Volume: calculated and measured

Rb2AgAs3Se6 (P21/c). Calculations give 29.13 Å³/atom with r2SCAN+rVV10. Experiment gives 29.29 Å³/atom (diffraction).

PtC6N4H12Cl2 (P-1). Calculations give 10.64 Å³/atom with r2SCAN+rVV10. Experiment gives 11.15 Å³/atom (100 K, diffraction).

KAg(NO3)2 (P21/c). Calculations give 13.72 Å³/atom with r²SCAN. In the lab it is 14.08 Å³/atom (diffraction).

Ag2Nb(S2)(P2S6) (Pnma). Calculations give 22.69 Å³/atom with BEEF-vdW, 21.61 Å³/atom with r²SCAN, 21.76 Å³/atom with rVV10, 21.96 Å³/atom with HSE, 22.28 Å³/atom with GGA-PBE, 20.14 Å³/atom with HSE06+D3, 21.54 Å³/atom with r2SCAN0 and 23.76 Å³/atom with vdW-DF2. In the lab it is 20.92 Å³/atom (diffraction).

CdC10N2H8I2 (Cmmm). Calculations give 13.81 Å³/atom with r2SCAN+rVV10. Measurements give 14.09 Å³/atom (240 K, diffraction), 14.05 Å³/atom (180 K, diffraction), 14.04 Å³/atom (210 K, diffraction) and 13.98 Å³/atom (270 K, diffraction).

C5H5NBrCl (P-1). Calculations give 12.76 Å³/atom with r2SCAN+D4. Measurements give 12.59 Å³/atom (295 K, diffraction).

La3WO6Cl3 (P63/m). Calculations give 16.19 Å³/atom with r²SCAN and 15.96 Å³/atom with r2SCAN+rVV10. Experiment gives 16.01 Å³/atom (295 K, diffraction) and 15.98 Å³/atom (293 K, diffraction).

Ca5Ga2As6 (Pbam). Calculations give 23.57 Å³/atom with r2SCAN+rVV10, 24.49 Å³/atom with MACE-MPA-0 (machine-learned potential), 23.22 Å³/atom with PET-OMAD-S (machine-learned potential), 23.41 Å³/atom with GGA-PBEsol, 23.89 Å³/atom with r²SCAN and 24.03 Å³/atom with HSE. In the lab it is 23.90 Å³/atom (diffraction).